Calculated properties

1. OsFeBa2O6 [C2/m, monoclinic]: r2SCAN+U maximum local magnetic moment 3.81 μB, saturation magnetic polarisation Js 0.00 T
2. Ti9Sn2B4S5 [P3m1], no spin: PBE atomic volume 13.8 Å³ per atom
3. CaZnH4 [Cmcm]: HSE06 theoretical Eg^dir 4.54 eV
4. FrRbAl2F8 [P4/mmm]: r2SCAN magnetic moment 0.00 μB/atom
5. AgNaCl4 [P21/c, monoclinic]: HSEsol theoretical Eg 2.15 eV
6. La2O2Se [C2/m, monoclinic]: r2SCAN+D4 crystal density 6.13 g/cc
7. double perovskite YNaCs2Cl6: PBE atomic volume 32.4 Å³ per atom [expt.: volume 30.97 Å³/atom (diffraction)]
8. Rb3CrMn2P3 [Cmme]: r2SCAN magnetic moment 0.00 μB/atom